First-principles data

| Compound | Symmetry | System | Theory | Remark | Theoretical band gap [eV] | measured |
|---|---|---|---|---|---|---|
| Tm-Pt-Sn compound Tm$_2$Pt$_2$Sn | #127 | - | PBE | 4f levels left out | 0.00 | - |
| CaAl$_2$O(BO$_3$)$_2$ | #155 | - | HSE06 | - | 6.51 | - |
| Cs5Au3Sn2 | P-4 | - | HSE06 | - | 0.86 | - |
| lanthanum oxyfluoride | #189 | - | r2SCAN | - | 3.40 | - |
| rubidium protactinium sulfide (RbPaS$_3$) | #194 | - | r2SCAN+rVV10 | - | 1.34 | - |
| InF3 | R-3c | - | HSE06 | - | 6.51 | band gap 8.2 eV |
| lutetium yttrium chloride (LuYCl$_6$) | #5 | - | r2SCAN+rVV10 | - | 5.07 | - |
| V-Mn-Fe compound VMnFe$_2$ | #225 | - | PBE | - | 0.00 | - |
| NbBeB | P-6m2 | - | PBE | - | 0.00 | - |
| ScCoH3 | Cmcm | - | r2SCAN | - | 0.28 | - |
| cesium rubidium sulfide (CsRbS$_3$) | #36 | - | HSE06 | - | 2.48 | - |
| Li-Ca-Bi compound LiCaBi | #189 | - | HSE06 | - | 1.19 | - |
| trirutile-type Al$_2$TeO$_6$ | - | - | PBE | - | 1.88 | - |
| cesium gallium oxide (CsGaO$_2$) | #46 | spin-restricted | r2SCAN+U | - | 3.89 | - |
| thallium mercury fluoride (TlHgF$_3$) | #221 | - | HSE06 | - | 3.32 | - |
| BaThF6 | P-6m2 | - | HSE06 | - | 7.50 | - |
| ZnBeS2 | R3m | - | HSE06 | - | 3.89 | - |
| sodium carbide | #71 | - | GW (G0W0 from r2SCAN) | - | 6.24 | - |
| Cs$_2$LaIO$_6$ | #225 | - | an optimally tuned hybrid with spin-orbit coupling | - | 4.76 | - |
| MgSO$_3$·5H$_2$O | #1 | - | r2SCAN+rVV10 | - | 5.45 | - |
| magnesium peroxide | #205 | - | r2SCAN+rVV10 | - | 4.68 | MgO2 (Pa-3): optical gap 4.41 eV (nanostructure, UV-Vis absorption) |
| BaGa$_2$SiS$_6$ | #1 | - | r2SCAN+rVV10 | - | 3.11 | BaGa2SiS6 (trigonal, R3): band gap 3.75 eV |
| barium zinc sulfide (BaZnS$_2$) | #62 | - | HSE06 | - | 2.87 | - |
| potassium tantalum chloride (K$_2$Ta$_3$Cl$_9$) | #12 | - | DD-r2SCANH with spin-orbit coupling | - | 2.54 | - |